Computed values

magnetite (Fe$_3$O$_4$) (Fd-3m), +3% shear strain between [110] and [001] by DFT-PBEsol -> net spin moment 0.57 μB/atom [experiment: unstrained Fe3O4 (inverse spinel, Fd-3m): saturation moment per atom 0.586 μB (low temperature)]
Fe$_6$Co$_2$PtNi (P4mm) by hybrid DFT (HSE06) -> net spin moment 2.37 μB/atom
IrCo$_2$Cu$_2$Al (Imm2), at 6 GPa by hybrid DFT (HSE06) -> net spin moment 0.78 μB/atom
MnHfF6 (Fm-3m), spins parallel by hybrid DFT (HSE06) -> net spin moment 0.62 μB/atom
Pb$_2$ZnOsO$_6$ (I4/m) by DFT (LDA) -> net spin moment 0.00 μB/atom
BaVS$_3$ (Pm-3m) by DFT (r2SCAN) -> net spin moment 0.20 μB/atom
CoRu$_2$Sb (Fm-3m), +3% biaxial strain in the (111) plane, other dimensions held by r²SCAN+rVV10 -> net spin moment 0.61 μB/atom
Rb$_2$AgCrI$_6$ (P-3m1) by DFT-PBEsol -> net spin moment 0.30 μB/atom
Rh$_4$NiCu$_5$ (P3m1), -1% biaxial strain in the (0001) plane by hybrid DFT (HSE06) -> net spin moment 0.21 μB/atom
TiMnRh$_2$ (P4/mmm), on the lattice of ScMnRh2 by MVS -> net spin moment 1.22 μB/atom
MnIr$_4$Ge$_6$ (I-42m) by DFT (r2SCAN) (remark: not the ground state) -> net spin moment 0.43 μB/atom
Fe$_2$Se$_3$O$_{12}$ (P2$_1$/c) by DFT (r2SCAN) (remark: not the ground state) -> net spin moment 0.59 μB/atom
BaSrLa2CoTe2O12 (R3) by r²SCAN50 -> net spin moment 0.16 μB/atom
Co$_2$Al$_3$ (I4/mmm), at 3 GPa by PBEsol+SOC -> net spin moment 0.20 μB/atom
Fe2Mn (P-3m1) by PBEsol+SOC -> net spin moment 1.60 μB/atom
MnTiSb$_2$ (P-3m1), spins parallel by BLYP+SOC -> net spin moment 0.81 μB/atom
FeCl$_2$, 2D sheet, on the lattice of CuCl2 by DFT (LDA) -> net spin moment 1.33 μB/atom
VNi$_7$ (Fm-3m), +3% biaxial strain in the (001) plane by DFT (LDA) -> net spin moment 0.12 μB/atom
Ti$_6$Cd$_2$C (Fm-3m) by DFT-PBEsol -> net spin moment 0.11 μB/atom
Cs2MnF2Cl4 (I4/mmm) by hybrid DFT (HSE06) -> net spin moment 0.33 μB/atom
BaFeS2O8 (P-3m1) by MS-PBEl -> net spin moment 0.33 μB/atom
Sr2La2NiW2O12 (R-3m) by TASK -> net spin moment 0.11 μB/atom [experiment: Sr2La2NiW2O12 (R-3): saturation moment per atom 0.1016 μB (powder, 2 K, SQUID saturation magnetization)]
Fe$_9$Al$_2$Ga (P-3m1) by DFT (r2SCAN) -> net spin moment 1.80 μB/atom
Fe$_2$PdAl$_2$B$_2$ (Cmmm), -2.4% biaxial strain in the (001) plane by DFT-PBEsol -> net spin moment 0.31 μB/atom